Computed values

[r²SCAN] Tb3Au5Zn6 [Immm, no. 71]: smallest principal value of the phonon-limited resistivity tensor at 300 K = 22.02 uOhm cm
[GGA-PBEsol] CoNiPt [Cmcm, no. 63]: smallest principal value of the phonon-limited resistivity tensor at 300 K = 3.01 uOhm cm, average phonon-limited current spin polarization = 82 %, abs(mean current spin polarization), e–ph scattering only = 82 %, highest spin polarisation of the phonon-limited conductivity along any direction = 88 %
[r²SCAN] Ti2GeN [P6_3/mmc, no. 194], spin-orbit: if heavy: smallest principal value of the phonon-limited resistivity tensor at 300 K = 15.28 uOhm cm, ratio of the largest to the smallest principal resistivity = 2.73, phonon-limited resistivity at 77 K from the Ziman formula (r2SCAN, including any spin-orbit correction) = 2.03 uOhm cm, phonon-limited TCR at 300 K (r2SCAN, including any SOC correction) = 0.416 % per K, τ_Drude (300 K, r2SCAN, SOC-corrected where applicable) = 9.4 fs, ħω_p (r2SCAN, incl. any SOC correction) = 5.20 eV
[r²SCAN] AlB2-type BaGa2 [P6/mmm, no. 191]: smallest principal value of the phonon-limited resistivity tensor at 300 K = 64.76 uOhm cm, ratio of the largest to the smallest principal resistivity = 3.33, phonon contribution to the resistivity at 77 K (Ziman formula, r2SCAN meta-GGA) = 16.70 uOhm cm, phonon-limited temperature coefficient of resistivity α (r2SCAN, 300 K) = 0.348 % per K, electron transport lifetime τtr at 300 K (Drude model, r2SCAN) = 6.8 fs, plasma energy ħω_p (r2SCAN) = 2.92 eV
[GGA-PBEsol] Fe2CoAl [F-43m]: smallest principal value of the phonon-limited resistivity tensor at 300 K = 12.35 uOhm cm, average phonon-limited current spin polarization = 64 %, abs(mean current spin polarization), e–ph scattering only = 64 %, highest spin polarisation of the phonon-limited conductivity along any direction = 64 %
[GGA-PBEsol] Fe2IrAu5 [P4/mmm, no. 123]: smallest principal value of the phonon-limited resistivity tensor at 300 K = 16.67 uOhm cm, abs(mean current spin polarization), e–ph scattering only = 0.00 %, highest spin polarisation of the phonon-limited conductivity along any direction = 0.00 %
[GGA-PBEsol] CrB2 [R-3m, no. 166]: smallest principal value of the phonon-limited resistivity tensor at 300 K = 7.33 uOhm cm, ratio of the largest to the smallest principal resistivity = 2.03, resistivity due to phonon scattering at 77 K, calculated with Ziman's formula = 0.47 uOhm cm, phonon-limited temperature coefficient of resistivity α (300 K) = 0.473 % per K, electron momentum relaxation time at 300 K (Drude model) = 20.4 fs, PBEsol plasma energy = 4.65 eV
[GGA-PBEsol] Sc2ZrN3 [Immm, no. 71]: smallest principal value of the phonon-limited resistivity tensor at 300 K = 9.80 uOhm cm, ratio of the largest to the smallest principal resistivity = 1.11, resistivity due to phonon scattering at 77 K, calculated with Ziman's formula = 0.36 uOhm cm, phonon-limited temperature coefficient of resistivity α (300 K) = 0.519 % per K, electron momentum relaxation time at 300 K (Drude model) = 14.7 fs, PBEsol plasma energy = 5.66 eV
[GGA-PBEsol] Rh2InP [Pmmn, no. 59]: smallest principal value of the phonon-limited resistivity tensor at 300 K = 11.25 uOhm cm, ratio of the largest to the smallest principal resistivity = 2.28, resistivity due to phonon scattering at 77 K, calculated with Ziman's formula = 2.90 uOhm cm, phonon-limited temperature coefficient of resistivity α (300 K) = 0.354 % per K, electron momentum relaxation time at 300 K (Drude model) = 12.1 fs, PBEsol plasma energy = 5.22 eV
[r²SCAN] Li4Cu3Ge2C6 [P321], spin-orbit: if heavy: smallest principal value of the phonon-limited resistivity tensor at 300 K = 10.76 uOhm cm, ratio of the largest to the smallest principal resistivity = 451.48, phonon-limited resistivity at 77 K from the Ziman formula (r2SCAN, including any spin-orbit correction) = 3.34 uOhm cm, phonon-limited TCR at 300 K (r2SCAN, including any SOC correction) = 0.355 % per K, τ_Drude (300 K, r2SCAN, SOC-corrected where applicable) = 22.0 fs, ħω_p (r2SCAN, incl. any SOC correction) = 3.71 eV
[r²SCAN] HfNbBi2 [Amm2, no. 38]: smallest principal value of the phonon-limited resistivity tensor at 300 K = 85.65 uOhm cm
[r²SCAN] Ru6Ag7Ge2Si3 [P4/mmm, no. 123], spin-orbit: if heavy: smallest principal value of the phonon-limited resistivity tensor at 300 K = 7.39 uOhm cm, ratio of the largest to the smallest principal resistivity = 54.98, phonon-limited resistivity at 77 K from the Ziman formula (r2SCAN, including any spin-orbit correction) = 1.79 uOhm cm, phonon-limited TCR at 300 K (r2SCAN, including any SOC correction) = 0.362 % per K, τ_Drude (300 K, r2SCAN, SOC-corrected where applicable) = 14.4 fs, ħω_p (r2SCAN, incl. any SOC correction) = 5.56 eV
[r²SCAN] Sr2N [R-3m, no. 166], spin-orbit: if heavy: smallest principal value of the phonon-limited resistivity tensor at 300 K = 5.80 uOhm cm, ratio of the largest to the smallest principal resistivity = 16.20, phonon-limited resistivity at 77 K from the Ziman formula (r2SCAN, including any spin-orbit correction) = 1.15 uOhm cm, phonon-limited TCR at 300 K (r2SCAN, including any SOC correction) = 0.385 % per K, τ_Drude (300 K, r2SCAN, SOC-corrected where applicable) = 84.9 fs, ħω_p (r2SCAN, incl. any SOC correction) = 2.61 eV
[r²SCAN] Zr3O2 [R-3c, no. 167]: smallest principal value of the phonon-limited resistivity tensor at 300 K = 56.12 uOhm cm
[GGA-PBEsol] HfMn2FeCo4 [P4/mmm, no. 123]: smallest principal value of the phonon-limited resistivity tensor at 300 K = 14.21 uOhm cm, average phonon-limited current spin polarization = -1 %, abs(mean current spin polarization), e–ph scattering only = 1 %, highest spin polarisation of the phonon-limited conductivity along any direction = 4 %
[r²SCAN] ZrN [R-3m, no. 166]: smallest principal value of the phonon-limited resistivity tensor at 300 K = 17.61 uOhm cm, ratio of the largest to the smallest principal resistivity = 2.99, phonon contribution to the resistivity at 77 K (Ziman formula, r2SCAN meta-GGA) = 2.51 uOhm cm, phonon-limited temperature coefficient of resistivity α (r2SCAN, 300 K) = 0.440 % per K, electron transport lifetime τtr at 300 K (Drude model, r2SCAN) = 7.1 fs, plasma energy ħω_p (r2SCAN) = 4.65 eV [experiment: ZrN (Fm-3m): plasma energy = 8.07 eV (film, 295 K, Drude-Lorentz fit to published optical spectra)]
[GGA-PBEsol] MgNi3B2 [P6222]: smallest principal value of the phonon-limited resistivity tensor at 300 K = 25.42 uOhm cm, ratio of the largest to the smallest principal resistivity = 1.89, resistivity due to phonon scattering at 77 K, calculated with Ziman's formula = 3.64 uOhm cm, phonon-limited temperature coefficient of resistivity α (300 K) = 0.435 % per K, electron momentum relaxation time at 300 K (Drude model) = 44.8 fs, PBEsol plasma energy = 1.72 eV
[r²SCAN] Ni2B [Fm-3m, no. 225], spin-orbit: if heavy: smallest principal value of the phonon-limited resistivity tensor at 300 K = 5.69 uOhm cm, ratio of the largest to the smallest principal resistivity = 1.00, phonon-limited resistivity at 77 K from the Ziman formula (r2SCAN, including any spin-orbit correction) = 0.69 uOhm cm, phonon-limited TCR at 300 K (r2SCAN, including any SOC correction) = 0.405 % per K, τ_Drude (300 K, r2SCAN, SOC-corrected where applicable) = 21.9 fs, ħω_p (r2SCAN, incl. any SOC correction) = 6.26 eV
[GGA-PBEsol] FeNi9 [P4/m, no. 83]: smallest principal value of the phonon-limited resistivity tensor at 300 K = 1.99 uOhm cm, average phonon-limited current spin polarization = 92 %, abs(mean current spin polarization), e–ph scattering only = 92 %, highest spin polarisation of the phonon-limited conductivity along any direction = 93 %
[GGA-PBEsol] Mg2TiAlB8 [P6/mmm]: smallest principal value of the phonon-limited resistivity tensor at 300 K = 6.12 uOhm cm, ratio of the largest to the smallest principal resistivity = 3.08, resistivity due to phonon scattering at 77 K, calculated with Ziman's formula = 0.17 uOhm cm, phonon-limited temperature coefficient of resistivity α (300 K) = 0.609 % per K, electron momentum relaxation time at 300 K (Drude model) = 27.3 fs, PBEsol plasma energy = 4.77 eV
[r²SCAN] Y4AsSe3 [P4/mmm, no. 123], spin-orbit: if heavy: smallest principal value of the phonon-limited resistivity tensor at 300 K = 28.18 uOhm cm, ratio of the largest to the smallest principal resistivity = 1.12, phonon-limited resistivity at 77 K from the Ziman formula (r2SCAN, including any spin-orbit correction) = 5.88 uOhm cm, phonon-limited TCR at 300 K (r2SCAN, including any SOC correction) = 0.348 % per K, τ_Drude (300 K, r2SCAN, SOC-corrected where applicable) = 5.3 fs, ħω_p (r2SCAN, incl. any SOC correction) = 5.51 eV
[GGA-PBEsol] KMn2Bi2 [I4/mmm, no. 139]: smallest principal value of the phonon-limited resistivity tensor at 300 K = 192.18 uOhm cm, abs(mean current spin polarization), e–ph scattering only = 0.00 %, highest spin polarisation of the phonon-limited conductivity along any direction = 0.00 %
[GGA-PBEsol] YSc2Ti3B12 [P6/mmm, no. 191]: smallest principal value of the phonon-limited resistivity tensor at 300 K = 6.74 uOhm cm, ratio of the largest to the smallest principal resistivity = 1.50, resistivity due to phonon scattering at 77 K, calculated with Ziman's formula = 0.24 uOhm cm, phonon-limited temperature coefficient of resistivity α (300 K) = 0.545 % per K, electron momentum relaxation time at 300 K (Drude model) = 24.8 fs, PBEsol plasma energy = 5.10 eV
[GGA-PBEsol] YB2C2 [I4/mcm, no. 140]: smallest principal value of the phonon-limited resistivity tensor at 300 K = 12.81 uOhm cm, ratio of the largest to the smallest principal resistivity = 1.14, resistivity due to phonon scattering at 77 K, calculated with Ziman's formula = 0.98 uOhm cm, phonon-limited temperature coefficient of resistivity α (300 K) = 0.464 % per K, electron momentum relaxation time at 300 K (Drude model) = 11.5 fs, PBEsol plasma energy = 5.65 eV